Calculated properties

Formula & Space group & Case & Theory & Remark & Result & experimental value \\
\hline
PtIr3Ge2 & P-6m2 & - & WC & - & electronic density of states near the Fermi level (within about 0.2 eV) 0.409 states/eV per atom & - \\
Fe5RuPd4 & Cmmm & -3% biaxial strain in the (100) plane, other dimensions held & DFT (PBEsol) & - & electronic density of states near the Fermi level (within about 0.2 eV) 0.893 states/eV per atom; electron spin polarization in an energy window around E$_F$ -8.06 %; largest local magnetic moment (spin contribution) 2.772 μ_B; mean in-plane stress (negative in compression) -16.13 GPa & - \\
CuInSn6 & R-3 & -3.6% uniaxial strain along [1-100], other dimensions held & DFT (r2SCAN) & - & electronic density of states near the Fermi level (within about 0.2 eV) 0.470 states/eV per atom; uniaxial stress σ (positive in tension) -2.876 GPa & - \\
lead iron tantalate & P4/mmm & - & MS2 & not the ground state; doubtful: the run may have ended in a false, metastable or unconverged electronic or spin state & electronic density of states near the Fermi level (within about 0.2 eV) 0.126 states/eV per atom; electron spin polarization in an energy window around E$_F$ -84.73 %; largest local magnetic moment (spin contribution) 0.846 μ_B & Pb2FeTaO6 (alloy, R3m): ordered moment 3.08 μB (for Fe, 10 K, neutron powder diffraction) \\